{"compound": "Ag3Sn", "space_group": "Pm-3m", "method": "GGA-PBEsol", "electronic DOS in a window of about ±0.2 eV centered on the Fermi energy [states/eV per atom]": 0.317, "Voigt–Reuss–Hill shear modulus [GPa]": 26.15, "VRH-averaged elastic modulus E [GPa]": 72.17, "elastic constant C11 [GPa]": 124.9, "elastic constant C12 [GPa]": 88.02, "elastic constant C44 [GPa]": 33.03, "expt.": "Ag3Sn (Pmmn): Young's modulus = 78.9 GPa (nanoindentation)"}
{"compound": "MgIn₃", "space_group": "P4/mmm", "system": "relaxed from Cmmm", "method": "LDA", "electronic DOS in a window of about ±0.2 eV centered on the Fermi energy [states/eV per atom]": 0.416, "Voigt–Reuss–Hill shear modulus [GPa]": 11.61, "VRH-averaged elastic modulus E [GPa]": 32.13, "elastic constant C11 [GPa]": 67.70, "elastic constant C12 [GPa]": 33.66, "elastic constant C13 [GPa]": 36.59}
{"compound": "GaVS₄", "space_group": "Cmmm", "system": "P = 12 GPa", "method": "GGA-PBEsol", "electronic DOS in a window of about ±0.2 eV centered on the Fermi energy [states/eV per atom]": 0.390}
{"compound": "ZrMnNi₂", "space_group": "Pm", "system": "at the lattice parameters of ZrTiNi₂", "method": "GGA-PBEsol", "electronic DOS in a window of about ±0.2 eV centered on the Fermi energy [states/eV per atom]": 0.808, "Fermi-surface average of vF [10⁵ m/s]": 2.513, "spin polarisation near the Fermi level [%]": -12.32, "largest on-site spin moment [μ_B]": 3.479}